compound	symmetry	case	functional	result	measured
silicon(IV) selenide	P2$_1$/c, no. 14	-	PBE+D3(BJ)	calculated direct gap E$_g$,dir 2.238 eV	-
Co$_3$NiSi$_8$	Pm$\bar{3}$m, no. 221	+0.8% [001] uniaxial strain	DFT-PBEsol	mean density of states in a window of roughly ±0.4 eV centred on E$_F$ 0.304 states/eV per atom	-
SrTiGeO$_5$	P2$_1$/c, no. 14	ε$_{biax}$ = +2.4% in the (001) plane	DFT-PBEsol	longest Sr–X distance (X = first-shell neighbor) 2.607 angstrom; perpendicular strain ε$_⊥$ along the (001) normal -1.629 %	-
Na$_2$Li$_4$Cr$_2$O$_7$	C2, no. 5	-	DFT-r2SCAN	total magnetic moment per atom 0.27 μ_B/atom	-
AgP$_2$BiSe$_6$	-	2D sheet, strained +1.5% along both in-plane axes	HSE06@PBE	calculated direct gap E$_g$,dir 2.379 eV	-
2H-molybdenum(IV) telluride	-	under an applied pressure of 1.5 GPa	DFT (LDA)	volume per atom 23.6 A^3/atom	MoTe2 (P63/mmc) at ambient pressure: volume = 24.96 Å³/atom (diffraction)
PbSnS$_2$	Pmc2$_1$, no. 26	-	HSE06@PBE	calculated bandgap energy 1.21 eV	PbSnS2 (Pnma): optical gap = 1.05 eV
Cd$_2$SSe	P3m1, no. 156	-	CHGNet 0.3.0 (machine-learned potential)	volume per atom 28.0 A^3/atom	-
Sc2InGaO6	P-3m1	-2% biaxial strain in the (0001) plane	DFT-PBEsol	static relative permittivity 29.9	-
diyttrium trichloride	C2/m, no. 12	ε$_{biax}$ = +2.4% in the (001) plane	PET-OMat-S+D3(BJ) (machine-learned potential)	volume per atom 26.3 A^3/atom	-
PbHg$_2$STe$_2$	P3m1, no. 156	-	DFT-PBEsol	calculated density 7.255 g/cm3; mean distance to the closest neighbouring atom 2.775 angstrom; lattice parameter a 4.443 angstrom; c-axis length 11.99 angstrom; mean bond length between the Pb site and its 4 nearest neighbours 3.037 angstrom	-
GaAl$_3$N$_4$	P$\bar{4}$m2, no. 115	-	PBEsol+D3(BJ)	lowest zone-centre optic mode frequency (negative when imaginary) 180.4 cm^-1	-
ZrSnSi2O8	Immm	-4.5% biaxial strain in the (001) plane	DFT-PBEsol	lattice parameter a 5.622 angstrom; lattice constant b 6.074 angstrom; c-axis length 6.557 angstrom; calculated density 5.845 g/cm3; mean distance to the closest neighbouring atom 1.773 angstrom; shortest bond length from Zr to its first coordination sphere 1.966 angstrom	-
rutile SnO2	P42/mnm	+2% biaxial strain in the (001) plane, other dimensions held	MACE-MPA-0+D3(BJ) (machine-learned potential)	strain energy E$_s$ 10.95 meV per atom; mean in-plane stress (negative in compression) 6.744 GPa	-
Ga3AlAs4	P3m1	+0.5% biaxial strain in the (0001) plane	SevenNet-0 (machine-learned potential)	strain energy E$_s$ 0.445 meV per atom; mean in-plane stress (negative in compression) 0.592 GPa	-
Na$_3$Bi$_2$	C2/c, no. 15	-2.4% [100] uniaxial strain	DFT-PBEsol	lattice parameter a 8.287 angstrom; lattice constant b 8.903 angstrom; c-axis length 8.245 angstrom; calculated density 5.469 g/cm3; mean distance to the closest neighbouring atom 3.174 angstrom; shortest bond length from Na to its first coordination sphere 3.248 angstrom	-